First-principles data

crystal	symmetry	system	functional	remark	result	experiment
Al2 Hf2 Ni3 Zn1	P$\bar{4}$m2	-	r²SCAN	-	300 K lattice-scattering resistivity in the basal plane 45.17 μΩ-cm; phonon-limited electrical resistivity ρ$_c$ at 300 K 47.44 μΩ-cm; electron-phonon coupling constant λ 0.689; electronic mean free path ℓ at 300 K 3.423 nm	-
Ga1 Mg1 Zr2	P4/mmm	-	r²SCAN	-	300 K lattice-scattering resistivity in the basal plane 27.29 μΩ-cm; phonon-limited electrical resistivity ρ$_c$ at 300 K 73.59 μΩ-cm; electron-phonon coupling constant λ 0.553; electronic mean free path ℓ at 300 K 3.775 nm	-
Al1 C2 V4 Zn1	P$\bar{6}$m2	on the lattice of V4AuAlC2	GGA-PBEsol	-	300 K lattice-scattering resistivity in the basal plane 34.69 μΩ-cm; phonon-limited electrical resistivity ρ$_c$ at 300 K 82.34 μΩ-cm; electronic mean free path ℓ at 300 K 4.819 nm	-
La1 Si1 Zn1	I4$_1$md	-	r²SCAN	-	300 K lattice-scattering resistivity in the basal plane 157.1 μΩ-cm; phonon-limited electrical resistivity ρ$_c$ at 300 K 160.2 μΩ-cm; electron-phonon coupling constant λ 1.577; electronic mean free path ℓ at 300 K 1.862 nm	-
Ag1 Ba1 Cu1 Zn1	R3m	-	r²SCAN	-	300 K lattice-scattering resistivity in the basal plane 18.70 μΩ-cm; phonon-limited electrical resistivity ρ$_c$ at 300 K 69.49 μΩ-cm; electron-phonon coupling constant λ 0.505; electronic mean free path ℓ at 300 K 6.258 nm	-
N5 Ta2 Ti1 V2	P3m1	-	r²SCAN	-	300 K lattice-scattering resistivity in the basal plane 29.26 μΩ-cm; phonon-limited electrical resistivity ρ$_c$ at 300 K 324.7 μΩ-cm; electron-phonon coupling constant λ 0.416; electronic mean free path ℓ at 300 K 12.77 nm	-
alpha-Ti	P6$_3$/mmc	-	GGA-PBEsol	doubtful	300 K lattice-scattering resistivity in the basal plane 54.82 μΩ-cm; phonon-limited electrical resistivity ρ$_c$ at 300 K 51.90 μΩ-cm; electron-phonon coupling constant λ 0.678; electronic mean free path ℓ at 300 K 2.453 nm	resistivity = 46.9 μΩ cm (hcp (α), single crystal, in the basal plane, 300 K), resistivity = 48 μΩ cm (single crystal, along c, 273 K), electron–phonon coupling constant = 0.38 (by McMillan's formula, from Tc and Debye temperature, mu* = 0.13)
Co2 Ge1 Ni1 Si1	P$\bar{6}$m2	at 6 GPa	GGA-PBEsol	-	300 K lattice-scattering resistivity in the basal plane 11.58 μΩ-cm; phonon-limited electrical resistivity ρ$_c$ at 300 K 21.39 μΩ-cm; electron-phonon coupling constant λ 0.201; electronic mean free path ℓ at 300 K 8.408 nm	-
Au3 Ta1	P6$_3$/mmc	on the lattice of TaRh3	GGA-PBEsol	-	300 K lattice-scattering resistivity in the basal plane 48.33 μΩ-cm; phonon-limited electrical resistivity ρ$_c$ at 300 K 51.45 μΩ-cm; electron-phonon coupling constant λ 0.547; electronic mean free path ℓ at 300 K 5.859 nm	-
Co1 Pd1 Sn2	P$\bar{3}$m1	-	r²SCAN	-	300 K lattice-scattering resistivity in the basal plane 8.601 μΩ-cm; phonon-limited electrical resistivity ρ$_c$ at 300 K 30.50 μΩ-cm; electron-phonon coupling constant λ 0.364; electronic mean free path ℓ at 300 K 8.761 nm	-
Cu3 Si2 Sr1	P6/mmm	on the lattice of SrPt3Si2	r²SCAN	-	300 K lattice-scattering resistivity in the basal plane 35.09 μΩ-cm; phonon-limited electrical resistivity ρ$_c$ at 300 K 20.80 μΩ-cm; electron-phonon coupling constant λ 0.828; electronic mean free path ℓ at 300 K 4.161 nm	-
Ca1 Ga2 Rh3	P6/mmm	-	r²SCAN	-	300 K lattice-scattering resistivity in the basal plane 66.48 μΩ-cm; phonon-limited electrical resistivity ρ$_c$ at 300 K 7.875 μΩ-cm; electron-phonon coupling constant λ 0.815; electronic mean free path ℓ at 300 K 7.369 nm	-